formula & symmetry & system & theory & remark & result & expt. \\
\hline
L12 NbIr$_3$ & - & uniaxial ε_[110] = +3%, ε$_⊥$ = 0 & OFR2 & - & average DOS within approximately ±0.2 eV of the Fermi level 0.403 states/eV per atom; average Fermi velocity 5.998 10⁵ m/s; total energy per atom referenced to zero strain 24.29 meV per atom; uniaxial stress (tension positive) 17.19 GPa & - \\
magnesium metatitanate perovskite & Pnma & - & r2SCAN meta-GGA & - & largest normal-mode wavenumber at the simulation cell's Brillouin-zone center 793.1 1/cm & - \\
CdSnO3 & R3c & - & DFT (PBEsol) & - & directional harmonic mean hole mass ⟨1/m$_h$*⟩⁻¹ 2.068 m0; modulus of rigidity (Hill average) 72.08 GPa; Hill-averaged Young's modulus 188.6 GPa; c$_{11}$ 297.3 GPa; c$_{12}$ 144.4 GPa; c$_{13}$ 109.5 GPa & - \\
Y$_3$CoAl$_3$Si$_2$ & P$\bar{6}$2m & - & r2SCAN meta-GGA & - & room-temperature resistivity 34.7 μΩ·cm & - \\
lanthanum sesquiselenide & C2/c & - & evGW0@r²SCAN & - & calculated direct band gap 3.196 eV & La2Se3 (I-43d): band gap 2.3 eV \\
tetraindium triselenide & R$\bar{3}$m & - & r2SCAN meta-GGA & - & average volume per atom 26.3 Å³/atom & - \\
Zr$_4$Pt$_2$CN & P$\bar{3}$m1 & - & r2SCAN meta-GGA & - & average DOS within approximately ±0.2 eV of the Fermi level 0.664 states/eV per atom & - \\
HfPdCuSn2 & I-4m2 & - & r²SCAN+SOC & - & average volume per atom 19.2 Å³/atom & - \\
Sc2Mn2CoNi3 & Fmmm & - & r2SCAN meta-GGA & - & theoretical density 6.533 g/cc; nearest-neighbor distance averaged over all atoms 2.618 angstrom; lattice parameter a 6.302 angstrom; lattice constant b 8.364 angstrom; lattice parameter c 8.386 angstrom; Co-site bond length averaged over the 12 nearest neighbours 2.734 angstrom & - \\
EuCuSF & P4/nmm & - & HSE06 hybrid DFT & - & E$_f$ -2.22 eV/atom & - \\
Mg3Cd3Se2Te4 & P3m1 & +1% biaxial strain in the (0001) plane & DFT (PBEsol) & - & total energy per atom referenced to zero strain 1.331 meV per atom; mean in-plane stress (negative in compression) 0.676 GPa & - \\
WMo3Ru4 & P-6m2 & - & HSE06 hybrid DFT & - & average DOS within approximately ±0.2 eV of the Fermi level 0.628 states/eV per atom; modulus of rigidity (Hill average) 129.3 GPa; Hill-averaged Young's modulus 342.0 GPa; c$_{11}$ 494.3 GPa; c$_{12}$ 295.8 GPa; c$_{13}$ 174.5 GPa & - \\
La2Ni2Al & Immm & - & r2SCAN meta-GGA & - & θ$_D$ from elastic constants 227.4 K & - \\
InGaAl2N4 & C2/m & at 5 GPa & AM05 & - & average volume per atom 9.5 Å³/atom & - \\
HfSn$_3$S$_3$Se$_5$ & P3m1 & +0.5% [11$\bar{2}$0] uniaxial strain & HSE06+D3(BJ) & - & calculated bandgap energy 1.06 eV & - \\
PdCuGa$_2$ & P4/mmm & - & r2SCAN meta-GGA & - & basal-plane ρλ 10.57 10⁻¹⁶ Ω m²; out-of-plane (c-axis) ρλ product 10.55 10⁻¹⁶ Ω m² & - \\
chalcopyrite magnesium silicon nitride & - & (001)-plane biaxial strain: +3% & DFT-LDA & - & calculated bandgap energy 3.51 eV & unstrained MgSiN2 (Pna21): band gap 5.6 eV (X-ray emission and absorption) \\
YVO4 & I41/amd & - & PET-OMAD-S (machine-learned potential) & - & c$_{44}$ 43.16 GPa; largest normal-mode wavenumber at the simulation cell's Brillouin-zone center 888.6 1/cm; Poisson's ratio (Hill) 0.335; aggregate compressional wave velocity V$_P$ 6.813 km s⁻¹; shear sound speed (polycrystalline) 3.395 km s⁻¹; θ$_D$ from elastic constants 480.6 K & C44 48.2 GPa (zircon, 300 K, ultrasonic); YVO4 (I41/amd): Poisson's ratio 0.33 (single crystal, Nd-doped) \\
RhPt$_3$Zn$_4$ & P4/mmm & - & HSE06 hybrid DFT & - & c$_{33}$ 255.3 GPa; c$_{44}$ 105.6 GPa; Poisson's ratio (Hill) 0.326; aggregate compressional wave velocity V$_P$ 4.517 km s⁻¹; shear sound speed (polycrystalline) 2.297 km s⁻¹; θ$_D$ from elastic constants 318.2 K & - \\
Nb$_4$V$_2$CuAu$_3$ & Amm2 & - & r²SCAN+SOC & - & average DOS within approximately ±0.4 eV of the Fermi level 0.681 states/eV per atom & - \\
SnGe$_2$S$_6$ & Fdd2 & - & DFT (PBEsol) & - & m$_e$* 0.82 m0 & - \\
CsVOBrCl$_3$ & P1 & - & HSE06 hybrid DFT & - & average volume per atom 32.0 Å³/atom & - \\
ordered ZnS$_{0.4}$Te$_{0.6}$ & Imm2 & - & optB88-vdW & - & directional harmonic mean hole mass ⟨1/m$_h$*⟩⁻¹ 0.366 m0 & - \\
Mo4W5 & P-3m1 & - & r2SCAN meta-GGA & - & lowest zone-center optical phonon frequency (negative if imaginary) 120.3 1/cm & - \\
Pt$_7$Ni$_2$ & P$\bar{3}$1m & under 5 GPa pressure & DFT (PBEsol) & - & lowest zone-center optical phonon frequency (negative if imaginary) 69.92 1/cm & - \\
La2Cu2Sn & Cmmm & - & HSE06 hybrid DFT & - & average volume per atom 24.5 Å³/atom & - \\
Zr$_5$V & C2/m & - & HSE06 hybrid DFT & - & average DOS within approximately ±0.2 eV of the Fermi level 1.101 states/eV per atom & - \\
Ca$_2$InO$_3$Cl & P4/nmm & - & DFT (PBEsol) & doubtful & signed birefringence (n$_ε$ − n$_ω$) 0.016 & - \\
ordered Hf$_{0.5}$Ti$_{0.5}$Mo & Fm$\bar{3}$m & - & SevenNet-0 (machine-learned potential) & - & E$_f$ -0.23 eV/atom & - \\
Co$_2$Zn$_2$Ge & P$\bar{3}$m1 & -0.8% [11$\bar{2}$0] uniaxial strain & r2SCAN meta-GGA & - & average volume per atom 13.2 Å³/atom & - \\
thorium oxydifluoride & Pmmn & - & r2SCAN meta-GGA & - & calculated bandgap energy 5.06 eV & - \\
ScSbS & P4/nmm & - & SevenNet-0 (machine-learned potential) & - & compression modulus 60 GPa & - \\